First-principles data

At the r2SCAN+rVV10 level, InScAl2O6 [P21/c] shows a V/N of 10.8 Å^3/atom.

At the DFT (PBEsol) level, Al3InGaAs5 [Pm] shows a V/N of 23.8 Å^3/atom.

At the r2SCAN meta-GGA level, CaPd2As2 [I4/mmm] shows a V/N of 19.0 Å^3/atom.

At the MACE-MPA-0 (machine-learned potential) level, MnFe5 [P2/m] shows a V/N of 11.6 Å^3/atom.

According to PET-OMat-S+D3(BJ) (machine-learned potential), ZnSnSb2 [I-42d] has a V/N of 31.4 Å^3/atom.

According to DFT (PBEsol), In2CTe [R3m] has a V/N of 24.4 Å^3/atom.

At the DFT (PBEsol) level, TiC [I4/mmm] shows a V/N of 9.9 Å^3/atom. Experimentally, TiC (Fm-3m) has a volume of 10.13 Å³/atom (diffraction).

According to MACE-MPA-0+D3(BJ) (machine-learned potential), GeSiN2O [Cm] has a V/N of 12.8 Å^3/atom.